Simulation summary

BiVBr6, 2D slab, uniaxial Δa/a0 = +1%, with a the shortest lattice vector
functional: PBEsol
magnetic moment per atom: 0.25 μB/atom

NaCrSe2 in R-3m, #166
functional: LDA
magnetic moment per atom: 0.75 μB/atom
measured: saturation moment per atom 0.75 μB (single crystal, in a saturating field, 2 K, SQUID magnetometry)

MnRuAs in P-62m, #189, biaxial ε∥ = +3%, (0001) plane
functional: PBEsol
magnetic moment per atom: 1.36 μB/atom
measured: unstrained MnRuAs (P-62m): saturation moment per atom 1.32 μB (powder, saturation magnetization)

nickel
functional: r2SCAN
magnetic moment per atom: 0.70 μB/atom
measured: saturation moment per atom 0.6 μB (bulk value)

BaNi2Sb2O8 in R3, #146
functional: PW91
magnetic moment per atom: 0.00 μB/atom

Sr2ZrRuO6 in P4/mmm, #123, at a pressure of 2 GPa
functional: AM05
magnetic moment per atom: 0.14 μB/atom

K2CuFeF6 in P4/mmm, #123
functional: MS2
magnetic moment per atom: 0.16 μB/atom

SrGdCuO4 in I4mm, #107
functional: LDA
magnetic moment per atom: 1.00 μB/atom